Simulation summary

## Cs1 F6 Ge1 Li1 [#149], -1.5% (0001) biaxial strain
SevenNet-l3i5 (machine-learned potential) results
average volume per atom: 17 A^3/atom

## post-perovskite CaSnO3, -2% axial strain in the [100] direction
DFT-PBEsol results
average volume per atom: 12 A^3/atom
expt.: unstrained CaSnO3 (Pm-3m): volume 10.97 Å³/atom (diffraction)

## Ge1 Pb1 Si2 Sn4 [#8], -1.5% (001) biaxial strain
DFT-r2SCAN results
average volume per atom: 29 A^3/atom

## Br1 I1 Lu2 S2 [#25]
r2SCAN+D4 results
average volume per atom: 31 A^3/atom

## Sb3 Si1 V2 [#115]
r2SCAN-L results
average volume per atom: 19 A^3/atom

## In1 O4 Rb2 Tl1 [#10], +1% (010) biaxial strain
TM results
average volume per atom: 16 A^3/atom

## K2 O7 Sr1 Ta2 [#139], at 12 gigapascals
DFT-r2SCAN results
average volume per atom: 13 A^3/atom
expt.: K2 O7 Sr1 Ta2 (I4/mmm) at ambient pressure: volume 14.42 Å³/atom (diffraction)

## Ag3 Pt1 [#123]
TPSS results
average volume per atom: 16 A^3/atom

## CaF2-type NiSi2, -0.75% (110) biaxial strain
DFT-r2SCAN results
average volume per atom: 13 A^3/atom
expt.: unstrained NiSi2 (Fm-3m): volume 13.17 Å³/atom (diffraction)

## Th3P4-type Ti3N4 [I-43d]
DFT (LDA) results
average volume per atom: 8 A^3/atom

## WNbC [P-3m1]
optB86b-vdW results
average volume per atom: 13 A^3/atom

## I2 Sr2 Te1 [#164], -1% (0001) biaxial strain
rVV10 results
average volume per atom: 42 A^3/atom

## CaZrIr2 [P4/mmm], -4.5% biaxial strain in the (001) plane
MACE-MPA-0 (machine-learned potential) results
average volume per atom: 19 A^3/atom

## Ba4 Ge1 Si1 Te8 [#6]
PET-OMat-S (machine-learned potential) results
average volume per atom: 39 A^3/atom

## Al1 Rh5 [#123]
DFT-r2SCAN results
average volume per atom: 14 A^3/atom

## hcp Sr [#194]
DFT-HSE06 results
average volume per atom: 57 A^3/atom
expt.: Sr (Fm-3m): volume 56.32 Å³/atom (diffraction)